When a two-dimensional structure of RhMn$_{3}$Te$_{8}$ (R$\bar{3}$m, rhombohedral) (2-layer) is calculated with hybrid DFT (HSE06), the total magnetic moment per atom is 0.7 μB per atom.
We ran r²SCAN+D3(BJ) on a two-dimensional structure of VOBr$_{2}$ (vanadyl dibromide) (Immm, orthorhombic) (3-layer) and found that its total magnetic moment per atom is 0.2 μB per atom.
When Tl2InTiCl6 (R-3) is calculated with rev-vdW-DF2+SOC, the total magnetic moment per atom is 0.1 μB per atom.
We ran DFT (r2SCAN) on Fe$_{4}$IrAl$_{5}$ (P4/mmm, tetragonal) (remark: doubtful: it relaxed to a cell whose proportions differ from the given one's by over 8%) and found that its total magnetic moment per atom is 0.7 μB per atom.
We ran DFT-PBEsol on WCo$_{5}$Pt$_{6}$ (Cmmm, orthorhombic) and found that its total magnetic moment per atom is 0.7 μB per atom.
When Cu3Au-type CrPt$_{3}$ is calculated with DFT-PBEsol, the total magnetic moment per atom is 0.7 μB per atom. In experiments on it, the saturation moment per atom is 0.63 μB (spontaneous magnetization).
When HfFe$_{2}$Ni$_{3}$ (Imm2, orthorhombic) is calculated with PBEsol+SOC, the total magnetic moment per atom is 0.9 μB per atom.
When the CoPt$_{2}$Pd(110) surface (P4/mmm, tetragonal) (7.6-Å-thick slab) is calculated with BEEF-vdW, the total magnetic moment per atom is 0.7 μB per atom.
When the Na$_{3}$CrO$_{4}$(100) surface (I$\bar{4}$2m, tetragonal) (7.5-Å-thick slab) is calculated with DFT (r2SCAN), the total magnetic moment per atom is 0.1 μB per atom.
We ran hybrid DFT (HSE06) on RbTiSe$_{2}$ (C2/c, monoclinic) and found that its total magnetic moment per atom is 0.2 μB per atom.
When Rh$_{4}$Co$_{6}$NiRu (P$\bar{1}$, triclinic) is calculated with DFT (LDA), the total magnetic moment per atom is 0.8 μB per atom.
When the Co$_{8}$Si(110) surface (I4/mmm, tetragonal) (15.6-Å-thick slab) is calculated with DFT (r2SCAN), the total magnetic moment per atom is 1.5 μB per atom.
We ran rMS-RPBEl on Dy$_{2}$Pd$_{2}$Cd (P4/mbm, tetragonal) and found that its total magnetic moment per atom is 1.9 μB per atom.
We ran TASK on the (10-10) surface of Rb2LiCrI6 (P-3m1) (13.6 Å film) and found that its total magnetic moment per atom is 0.3 μB per atom.
We ran HISS on a thin (001)-oriented layer of Pt$_{3}$AgCu$_{8}$ (film thickness ~13 Å, {111}-oriented with respect to the parent cubic axes, Ni in place of the outermost Cu) and found that its total magnetic moment per atom is 0.2 μB per atom.
When GdFe$_{2}$B$_{2}$ (I4/mmm, tetragonal) is calculated with DFT-PBEsol, the total magnetic moment per atom is 1.6 μB per atom.